Formula & Space group & System & Method & Remark & Result & lab value \\
\hline
Li₂PtBi & F4̄3m & - & r²SCAN & - & ΔEf -0.56 eV/atom & - \\
WNCl2 & Cmcm & no spin & r²SCAN+U+rVV10 & - & cell volume per atom 23.8 Å³/atom & - \\
NaCaLaF₆ & P3 & - & HSE06 & - & calculated band gap 9.56 eV & - \\
Zn3MoN4 & I-42m & - & r²SCAN+rVV10 & - & cell volume per atom 11.9 Å³/atom & Zn3MoN4 (Pmn21): volume 12.33 Å³/atom (295 K, diffraction) \\
Li2CN2 & I4/mmm & - & HSE06 & - & calculated minimum direct band gap 4.87 eV; density ρ 1.54 g/cm3; energy above the lowest-energy combination of other phases -326 meV per atom & density 1.51 g/cm³ (tetragonal) \\
Tm₃NiGe₄ & Cc & - & PBE & - & ΔEf -0.67 eV/atom & - \\
Cs₃EuAlTe₄ & P1 & - & PBE & - & ΔEf -1.05 eV/atom & - \\
U₄C₂N & R3̄m & - & r²SCAN & - & calculated band gap 0.00 eV & - \\
Li₂SrCaH₆ & Fm3̄m & - & DD-RSH-CAM with spin-orbit coupling & - & calculated band gap 3.26 eV & - \\
Mn2NiP6 & Pnnm & - & PBE & - & bulk modulus K 162 GPa & - \\
Hf2MoBe3 & P63/mmc & - & r²SCAN & - & cell volume per atom 14.1 Å³/atom & - \\
KCoIO₆ & Ama2 & - & r²SCAN+U & the magnetic order is undecided & total magnetic moment per atom 0.11 μ_B/atom & - \\
Be₂GaPTe₂ & Imm2 & non-spin-polarized & r²SCAN & - & shear modulus G 46 GPa; tensile modulus 112 GPa & - \\
Li4MgBi2 & I212121 & - & PBE & - & density ρ 4.96 g/cm3; energy above the lowest-energy combination of other phases 11 meV per atom; atomisation energy per atom 2.34 eV/atom & - \\
Rb₂Zn₃S₄ & Ibam & - & HSE06 & - & calculated minimum direct band gap 3.92 eV & - \\
Pt₂SBr₂ & I4̄m2 & - & HSE06+D3 & - & total magnetic moment per atom 0.18 μ_B/atom & - \\
RbFeF₃ & C2/m & - & r²SCAN & - & cell volume per atom 15.1 Å³/atom & - \\
SrPt₂Ge₂ & I4/mmm & - & r²SCAN & - & cell volume per atom 20.2 Å³/atom & - \\
LiNiO2 & C2/m & - & r²SCAN+U & - & ΔEf -1.48 eV/atom & LiNiO2 (R-3m): formation enthalpy -593.2 kJ/mol (powder, 298 K, high-temperature oxide melt drop solution calorimetry) \\
Fr3InCl6 & R-3c & - & r²SCAN+rVV10 & - & calculated minimum direct band gap 4.24 eV & - \\
CeOsSi₂ & Cmcm & - & PBE & - & total magnetic moment per atom 0.00 μ_B/atom & - \\
NpNi4Zn & F-43m & - & r²SCAN & - & ΔEf -0.28 eV/atom & - \\
LiCoMn₂O₆ & R3 & - & r²SCAN+U & - & ΔEf -1.76 eV/atom & - \\
ZnBe₄O₅ & P2₁ & - & r²SCAN & - & shear modulus G 126.1 GPa; tensile modulus 314 GPa & - \\